First-principles data

Formula; Symmetry; Case; observed; Method; Remark; Formation energy [eV atom⁻¹]
orthorhombic TaZrHf2Si2; Fmm2; -; -; DFT-r2SCAN; -; -0.7
tetragonal Mn2YB2; I4/mmm; -; -; mBEEF; doubtful: it includes the strain energy of another functional's geometry; -0.2
trigonal ZnAuLaAs2; P3m1; -; -; MACE-MPA-0 (machine-learned potential); -; -0.7
hexagonal In3Pd2Ca3Ge; P-62m; -; -; DFT-PBEsol; -; -0.6
IrSi; P21/c; -; IrSi (Pnma): formation enthalpy -129 kJ/mol; r2SCAN+SOC; doubtful: it includes the strain energy of another functional's geometry; -0.6
HfPt2O6; P-31m; -; -; DFT-PBEsol; -; -1.5
orthorhombic SnY3Te2; Immm; -; -; AM05; -; -1.2
hexagonal Sn3Pt2RhLa3; P-62m; -; -; DFT-r2SCAN; -; -1.1
monoclinic Pb2UTeO8; P2_1/c; -; -; DFT-HSE06; -; -1.9
monoclinic Al10Co4TiTa; C2/m; -; -; OFR2; doubtful: it includes the strain energy of another functional's geometry; -0.2
orthorhombic Al6Cr5; Immm; -; -; MACE-MPA-0 (machine-learned potential); not the ground state; 0.0
trigonal MnYCsBr6; P312; -; -; DFT-PBEsol; -; -1.6
rhombohedral Zn2AlSbO6; R3; -; -; DFT-HSE06; -; -1.9
alpha-iron(II) molybdate; C2/m; -; formation enthalpy -1060 kJ/mol, or -1.831 eV/atom (298 K, Kubaschewski's thermochemical tables); DFT-PBEsol; -; -1.7
orthorhombic CdNa2Br3Cl; Amm2; -; -; DFT (LDA); -; -1.6
monoclinic Li4Si2TeSe4S; Cm; -; -; PET-OMat-S+D3(BJ) (machine-learned potential); -; -0.9
hexagonal In6CuSb2; P-62m; -; -; DFT (LDA); doubtful: it includes the strain energy of another functional's geometry; 0.1
SrCaPd2O6; Amm2; -; -; DFT (LDA); -; -1.8
Mg3AgCu2; P4/mmm; -; -; DFT-HSE06; doubtful: it includes the strain energy of another functional's geometry; -0.1
orthorhombic SnIn2ZnN4; Pmm2; -; -; WC; doubtful: it includes the strain energy of another functional's geometry; 0.0
In5Ga2AsSb6; Cm; -; -; DFT (LDA); doubtful: it includes the strain energy of another functional's geometry; -0.1
orthorhombic BiAuOS; Cmme; -; -; DFT-HSE06; -; -0.6
tetragonal NpLi4O5; I4/m; -; -; DFT-r2SCAN; -; -2.6
rhombohedral Sn3Au2; R-3c; -; -; r2SCAN+SOC; doubtful: it includes the strain energy of another functional's geometry; -0.1
orthorhombic GaNi4Fe2Mn; Amm2; -; -; PET-OMat-S (machine-learned potential); -; -0.1
monoclinic Pb2La5O12; C2/m; -; -; MACE-MPA-0 (machine-learned potential); -; -2.7
orthorhombic ZnPt5Sc2; Pbam; -; -; r2SCAN+SOC; doubtful: it includes the strain energy of another functional's geometry; -1.1
Mo3SiGe5; C2; -; -; vdW-DF3-opt1; -; -0.2
Hf3Zr2S2Se8; Cm; sheet, 1 layer; -; r2SCAN+rVV10; -; -1.5
monoclinic Mo3W2S10; Cm; freestanding sheet, 1 layer; -; N12; doubtful: it includes the strain energy of another functional's geometry; -0.9
monoclinic Ga6As5Sb; Cm; -; -; DFT-HSE06; -; -0.3
trigonal TaZr3C2; P-3m1; -; -; MACE-MPA-0 (machine-learned potential); -; -0.6